First-principles data

r2SCAN predicts that BaAl2Zr2O8 in P-3, #147 has an orientationally averaged effective hole mass (harmonic average) of 4.469 m₀, a VRH shear modulus G of 23.61 GPa, a Young's modulus (Voigt–Reuss–Hill average) of 63.86 GPa, a C11 of 113.4 GPa and a C12 of 58.10 GPa.
LDA gives SnWO5 in C2, #5 (+3% strain along [010], no Poisson relaxation) (remark: doubtful) an orientationally averaged effective hole mass (harmonic average) of 3.210 m₀.
PBEsol predicts that ordered CuIn0.5Al0.5SSe in P1, #1 (at 6 gigapascals) has an orientationally averaged effective hole mass (harmonic average) of 0.409 m₀.
GLLB-SC predicts that ordered Mg0.8Zn0.2S0.2Se0.8 in P1, #1 has an orientationally averaged effective hole mass (harmonic average) of 0.607 m₀.
mBEEF gives CH3F2NOS in P-1, #2 (at 2 gigapascals) (remark: doubtful) an orientationally averaged effective hole mass (harmonic average) of 5.455 m₀.
rev-vdW-DF2 gives rhombohedral MoS2 (+4.5% shear deformation between [1-100] and [0001]) an orientationally averaged effective hole mass (harmonic average) of 0.750 m₀, an energy relative to the unstrained structure of 2.368 meV atom⁻¹ and a τ of 1.004 GPa. As measured, unstrained MoS2 (2H, P63/mmc) has a hole mass of 0.8 m_e (in the basal plane, 20 K, ARPES).
mBJ gives Sn3HfO8 in C222, #21 (remark: doubtful) an orientationally averaged effective hole mass (harmonic average) of 3.876 m₀.
PBEsol predicts that ordered Cd0.2Hg0.2Zn0.6Se in Imm2, #44 (under biaxial strain of +2% in the (001) plane) has an orientationally averaged effective hole mass (harmonic average) of 0.123 m₀, an energy relative to the unstrained structure of 3.351 meV atom⁻¹ and an average in-plane stress (tensile positive) of 1.132 GPa.
LDA predicts that BaRhO6I in P312, #149 (at 15 gigapascals) has an orientationally averaged effective hole mass (harmonic average) of 3.613 m₀.
PBEsol gives LuAlCl6 in C2, #5 (remark: doubtful) an orientationally averaged effective hole mass (harmonic average) of 1.843 m₀.
PBEsol gives NaClF in I4/mmm, #139 (under biaxial strain of +0.8% in the (110) plane) an orientationally averaged effective hole mass (harmonic average) of 1.738 m₀, an energy relative to the unstrained structure of 0.195 meV atom⁻¹ and an average in-plane stress (tensile positive) of 0.441 GPa.
rVV10 predicts that C5H4Cl2OS2 in C2/c, #15 has an orientationally averaged effective hole mass (harmonic average) of 1.354 m₀, a VRH shear modulus G of 7.79 GPa, a Young's modulus (Voigt–Reuss–Hill average) of 19.81 GPa and a Poisson's ratio (Voigt–Reuss–Hill average) of 0.271.